Simulation summary

formula & symmetry & system & expt. & functional & remark & result \\
\hline
PbHfSe$_3$ & Amm2, #38 & - & - & LDA & - & calculated band gap 0.00 eV \\
ordered AgScTe$_{1.5}$Se$_{0.5}$ & Pc, #7 & - & - & r2SCAN & doubtful: two programs disagree under PBEsol & directionally averaged hole effective mass (harmonic mean) 1.234 m₀ \\
SnS & Imm2, #44 & +2% [001] uniaxial strain & unstrained SnS (Pnma): volume 24.19 Å³/atom (diffraction) & optB88-vdW & - & mean atomic volume 25.9 Å^3/atom \\
V5RuGe2 & P-4m2 & -2.4% uniaxial strain along [100], other dimensions held & - & HSE03 & - & calculated band gap 0.00 eV \\
ordered Si$_{0.5}$Ge$_{0.1}$Sn$_{0.4}$ & R3m, #160 & (10$\bar{1}$0) in-plane biaxial strain of +1% & - & GFN1-xTB (tight binding) & - & mean atomic volume 26.7 Å^3/atom \\
K$_3$Rb$_2$AuO$_2$Te & P$\bar{4}$m2, #115 & - & - & PBEsol & doubtful & directionally averaged hole effective mass (harmonic mean) 1.852 m₀ \\
TiNb4C4 & I4/m & +2% uniaxial strain along [110] & - & HSE06 & - & calculated band gap 0.00 eV \\
NiGeF4 & C2/c & at 3 GPa & - & BEEF-vdW & - & maximum spin magnetic moment on a single atom 1.680 μ_B \\
Fr$_4$MgP$_2$ & R$\bar{3}$m, #166 & - & - & PBEsol & - & bulk modulus B 13 GPa \\
Na2InFeO4 & P2/m & - & - & MACE-MPA-0 (machine-learned potential) & - & G$_{VRH}$ 56.24 GPa; Young's modulus E in the Hill approximation 141.9 GPa; highest zone-center phonon frequency of the computed cell 505.8 cm^-1; isotropic Poisson ratio (VRH) 0.262; longitudinal sound velocity v$_l$ (polycrystalline) 6.016 km/s; speed of sound (shear waves, polycrystal) 3.418 km/s \\
Cu5Sn & R32 & +2.25% shear strain between [1-100] and [0001] & - & optB88-vdW & - & average DOS within approximately ±0.2 eV of the Fermi level 0.279 states/eV per atom \\
GaBNSb & P3m1, #156 & at 1.5 GPa & - & rev-vdW-DF2 & - & mean atomic volume 15.3 Å^3/atom \\
Cs$_4$CrTe$_4$ & I$\bar{4}$2m, #121 & - & - & MACE-MPA-0+D3(BJ) (machine-learned potential) & - & C$_{44}$ 5.76 GPa; isotropic Poisson ratio (VRH) 0.274; longitudinal sound velocity v$_l$ (polycrystalline) 2.400 km/s; speed of sound (shear waves, polycrystal) 1.339 km/s; Debye temperature from elastic wave velocities 122.6 K \\
Ni$_4$CrSe$_8$ & F$\bar{4}$3m, #216 & - & - & r2SCAN & not the ground state; doubtful: the cells may be in different spin or electronic states, so their differences needn't come from the stated change & mean atomic volume 19.9 Å^3/atom \\
MgIn$_2$Se$_2$S$_2$ & C2, #5 & - & - & PBEsol & doubtful & ε$_∞$ (isotropic average) 6.399; n$_∞$ (orientational average) 2.530 \\
ordered Mg$_{0.125}$Hg$_{0.875}$S$_{0.625}$Se$_{0.375}$ & P3m1, #156 & - & - & r2SCAN & - & calculated density 7.020 g/cm³; average distance from each atom to its closest neighbor 2.566 Å; unit-cell parameter a 4.245 Å; unit-cell edge length c 27.67 Å; average of the 4 shortest interatomic distances from the Hg site 2.607 Å \\
CsCoS2 & R3m & - & - & r2SCAN & - & directionally averaged hole effective mass (harmonic mean) 2.057 m₀; G$_{VRH}$ 42.34 GPa; Young's modulus E in the Hill approximation 105.3 GPa; C$_{11}$ 141.8 GPa; C$_{12}$ 43.08 GPa \\
B6Bi & R-3m & - & - & r2SCAN & - & electron effective mass 0.15 m₀ \\
Pb5SnS3Te3 & P3m1 & +1.2% uniaxial strain along [0001] & - & B3LYP & - & calculated minimum direct band gap 1.250 eV \\
SbSe$_2$ & C2/m, #12 & (001) in-plane biaxial strain of +1% & - & LDA & - & calculated band gap 0.60 eV \\
ordered Sr$_{0.5}$Ca$_{0.5}$SnO$_3$ & P4/mmm, #123 & - & - & HSE06 & doubtful: two programs disagree under PBEsol & calculated band gap 3.36 eV \\
LuVAsO & Pmma, #51 & - & - & r2SCAN & - & electron effective mass 1.19 m₀ \\
NpNi$_2$Sn$_2$ & I4/mmm, #139 & - & - & HSE06 & - & net magnetization 0.00 μ_B/atom \\
Eu$_2$In$_6$Cd & P$\bar{3}$m1, #164 & - & - & MACE-MPA-0 (machine-learned potential) & - & mean atomic volume 27.6 Å^3/atom \\